{"formula": "β-quartz silicon(IV) oxide", "xc": "MACE-MPA-0 (machine-learned potential)", "average volume per atom [Å^3/atom]": 14, "lab value": "volume = 13.23 Å³/atom (diffraction)"}
{"formula": "In5Sb3", "sg": "I4/mmm, no. 139", "xc": "PET-OMAD-S (machine-learned potential)", "average volume per atom [Å^3/atom]": 26}
{"formula": "WMoSe4", "sg": "Cm, no. 8", "xc": "rev-vdW-DF2", "average volume per atom [Å^3/atom]": 21}
{"formula": "Sn3SSe5", "sg": "R3", "xc": "PET-MAD-S 1.6+D3(BJ) (machine-learned potential)", "average volume per atom [Å^3/atom]": 26}
{"formula": "In3Ga3AsSb5", "sg": "Cm, no. 8", "xc": "PET-OMat-S (machine-learned potential)", "average volume per atom [Å^3/atom]": 32}
{"formula": "Ag2PdSn", "sg": "P3m1", "xc": "PBEsol", "average volume per atom [Å^3/atom]": 18}
{"formula": "gallium monosulfide", "sg": "P-6m2, no. 187", "xc": "r2SCAN+D3(BJ)", "average volume per atom [Å^3/atom]": 21, "lab value": "GaS (P63/mmc): volume = 21.57 Å³/atom (diffraction)"}
{"formula": "TaMo", "sg": "Pm-3m", "xc": "PBEsol", "average volume per atom [Å^3/atom]": 16}
{"formula": "rutile germanium(IV) oxide", "sg": "P42/mnm, no. 136", "xc": "r2SCAN", "average volume per atom [Å^3/atom]": 9, "lab value": "volume = 9.26 Å³/atom (diffraction)"}
{"formula": "CuAlHfTiO6", "sg": "R3, no. 146", "xc": "LDA", "average volume per atom [Å^3/atom]": 10}
{"formula": "lanthanum yttriate", "sg": "P3m1, no. 156", "xc": "SevenNet-l3i5 (machine-learned potential)", "average volume per atom [Å^3/atom]": 15}
{"formula": "TaWSi4", "sg": "Cmmm, no. 65", "xc": "PBEsol", "average volume per atom [Å^3/atom]": 14}